Compound & Space group & System & Method & Result & experiment \\
\hline
rutile TiO$_2$ & - & - & r²SCAN & crystal density 4.25 g cm⁻³; signed distance to the hull of all other phases (positive above) 14 meV atom⁻¹; atomization energy per atom 6.76 eV/atom & density = 4.23 g/cm³ (rutile, natural mineral), cohesive energy = 458 kcal/mol (rutile) \\
Ru$_2$P & No. 62 & non-spin-polarized & r²SCAN & average volume per atom 13.1 Å3/atom & Ru2P (Pnma): volume = 13.09 Å³/atom (diffraction) \\
ZnSc$_2$Se$_4$ spinel & - & temperature: 300, grain: 50 & Boltzmann equation in r²SCAN & lattice thermal conductivity (κ$_{xx}$ + κ$_{yy}$ + κ$_{zz}$)/3 at 300 K (r2SCAN, BTE) 6.59 W/mK; phonon thermal conductivity for 50 nm grains at 300 K calculated with r2SCAN 2.8 W/mK & - \\
Ti$_2$TaAgCd & No. 42 & - & r²SCAN & average volume per atom 18.0 Å3/atom & - \\
Cu2CdSiS4 & Pmn21 & - & r²SCAN & calculated band gap 1.44 eV & band gap = 2.45 eV (orthorhombic) \\
ZrBr$_4$ & No. 121 & - & r²SCAN+rVV10 & E$_f$ -1.48 eV/atom & ZrBr4 (Pa-3): formation enthalpy = -1.577 eV/atom (single crystal, 298.15 K, solution calorimetry) \\
LiSbSi$_2$O$_6$ & No. 15 & - & HSE & calculated band gap 4.88 eV & - \\
LiZnPS$_4$ & No. 82 & - & r²SCAN+rVV10 & DOS effective mass of electrons m$_{de}$ 1.32 m_e; smallest principal value of the conduction-band effective mass tensor 0.74 m_e; maximum directional electron effective mass 1.74 m_e; interband spacing to the next-higher band at the electron band edge 1.15 eV; density of states effective mass of holes m$_{dh}$ 1.73 m_e; smallest principal effective mass of holes 1.02 m_e & - \\
Ra$_2$SrHf$_3$O$_9$ & No. 69 & - & r²SCAN, of the electrons alone, at long wavelengths & index of refraction 2.074; double refraction 0.006 & - \\
Hg$_4$I & No. 191 & - & r²SCAN+rVV10 & average volume per atom 32.1 Å3/atom & - \\
LiIrGa$_2$ & No. 225 & - & linear response in PBEsol, with spin-orbit coupling & EPC constant λ calculated with SOC 0.80 & - \\
CuGaGeS4 & I-4 & - & r²SCAN & magnetic moment 0.00 Bohr magnetons per atom & - \\
Y$_2$ThRh$_9$H$_3$ & No. 164 & - & r²SCAN & lowest principal value of ρ$_e$-ph at 300 K from the r2SCAN functional 22.29 μΩ cm; resistivity anisotropy ρ$_{max}$/ρ$_{min}$ (r2SCAN) 1.26; Ziman resistivity ρ$_e$-ph at T = 77 K (r²SCAN) 3.40 μΩ cm; phonon-limited temperature coefficient of resistivity α (r2SCAN, 300 K) 0.382 % per K; τ$_{Drude}$ (300 K, r2SCAN) 7.8 fs; intraband plasma energy at the r2SCAN level 5.12 eV & - \\
Bi$_2$Ti$_2$S$_5$ & No. 164 & - & r²SCAN+D4 & average volume per atom 21.3 Å3/atom & - \\
SrPb2Cl6 & P-62m & - & vdW-DF-cx & E$_f$ -1.76 eV/atom & - \\
RbBC$_7$ & No. 187 & - & r²SCAN & E$_f$ -0.13 eV/atom & - \\
ThNbN3 & R3m & - & r²SCAN & calculated smallest direct band-gap energy E$_g$,dir 2.36 eV & - \\
LiAg$_2$CoF$_6$ & No. 87 & non-spin-polarized & r²SCAN+U & crystal density 5.84 g cm⁻³ & - \\
SrIrN & P4/mmm & - & r²SCAN & RMS Fermi velocity v$_F$,rms 10.11 10⁵ m/s; Drude plasma frequency anisotropy ratio at the r2SCAN level (largest over second largest of the three axes) 6.2 & - \\
SrC$_5$ & No. 65 & - & r²SCAN & average volume per atom 11.4 Å3/atom & - \\
CuBTe2 & I-42d & - & r²SCAN+rVV10 & magnetic moment 0.00 Bohr magnetons per atom & - \\
C$_2$Se$_2$Cl$_4$ & No. 12 & - & r²SCAN+D4 & calculated band gap 1.73 eV & - \\
WO3 & P63 & - & r²SCAN & crystal density 8.02 g cm⁻³; signed distance to the hull of all other phases (positive above) 63 meV atom⁻¹; atomization energy per atom 6.35 eV/atom & WO3 (P21/c): cohesive energy = 2439.8 kJ/mol, or 6.3217 eV per atom (atomisation enthalpy at 298 K); WO3 (monoclinic, P21/c): density = 7.2 g/cm³ \\
Li$_2$HgI$_4$ & No. 25 & - & r²SCAN with spin-orbit coupling & coefficient of the k-linear term in the valence-band-edge spin splitting calculated with r2SCAN 0.17 eV Å; r2SCAN VBM valley splitting 0.000 meV & - \\
Li$_2$CdOCl$_2$ & No. 36 & - & r²SCAN & magnetic moment 0.00 Bohr magnetons per atom & - \\
LiAgMoO$_4$ & No. 74 & - & r²SCAN & high-frequency dielectric constant ε$_∞$ 4.30; minimum optical vibrational frequency -95 1/cm; ω$_{max}$(Γ) with LO–TO splitting 897 1/cm & - \\
Mn3Fe6Al3C2 & P4/mmm & - & r²SCAN & RMS Fermi velocity v$_F$,rms 1.76 10⁵ m/s; difference in squared plasma frequency (majority spin minus minority spin) 1.8 eV² & - \\
InGeI$_5$ & No. 85 & - & r²SCAN+rVV10 & calculated smallest direct band-gap energy E$_g$,dir 1.98 eV & - \\
BaCu$_2$Zn & No. 166 & - & GGA-PBEsol & crystal density 6.36 g cm⁻³; electronic DOS g(E$_F$) 0.63 per eV per atom & - \\
LiIr$_2$Si & No. 225 & - & r²SCAN & magnetic moment 0.00 Bohr magnetons per atom & - \\
ZrPS & No. 129 & - & r²SCAN & average volume per atom 17.0 Å3/atom & - \\
PdCu$_3$Be$_2$ & No. 123 & - & r²SCAN & lowest principal resistivity ρ$_{min}$ at 300 K (phonon scattering only) 6.56 μΩ cm; resistivity anisotropy ρ$_{max}$/ρ$_{min}$ 1.01; Ziman resistivity ρ$_e$-ph at T = 77 K (r²SCAN) 0.90 μΩ cm; phonon-limited temperature coefficient of resistivity α (r2SCAN, 300 K) 0.393 % per K; τ$_{Drude}$ (300 K, r2SCAN) 13.8 fs; intraband plasma energy at the r2SCAN level 7.34 eV & - \\